Calculated properties

## AgPF6 in Fm-3m
r²SCAN results
E_form: -2.42 eV per atom

## Al2B in P-6m2
r²SCAN results
E_form: 0.20 eV per atom

## NaCrP2S6 in Fdd2
r²SCAN results
magnetic moment per atom: 0.30 μB per atom

## NaMn3AlO8 in R-3m
HSE results
calculated bandgap: 3.66 eV

## HgNiO3 in R-3c, double counting: following, bands: r2scan, kelvin: 600
r²SCAN+DMFT at 600 K results
magnetic-ion share of the DMFT DOS at the gap edge where that share is smaller (0 if gapless or if a wide band sets the gap): 0.00 %

## W7Se10S12 in P1
r²SCAN+rVV10 results
E_form: -0.60 eV per atom

## CrB2 in P6_3/mmc
r²SCAN results
elastic shear modulus: 234.9 GPa
modulus of elasticity: 550 GPa
experiment: CrB2 (P6/mmm): shear modulus 175 GPa (single crystal, 300 K, rectangular parallelepiped resonance), Young's modulus 540 GPa

## SrLa3SbSe4 in R3
r²SCAN results
E_form: -2.10 eV per atom